Benchmark for GeV2O4F2 (Pnma)

Volume
- calculated, CHGNet 0.3.0 (machine-learned potential): 12.18 Å³/atom
- calculated, DFT-PBEsol: 11.21 Å³/atom
- calculated, DFT-r2SCAN: 11.28 Å³/atom
- calculated, PET-OMat-S (machine-learned potential): 12.09 Å³/atom
- calculated, r2SCAN+U: 11.48 Å³/atom
- experiment: 11.33 Å³/atom (diffraction)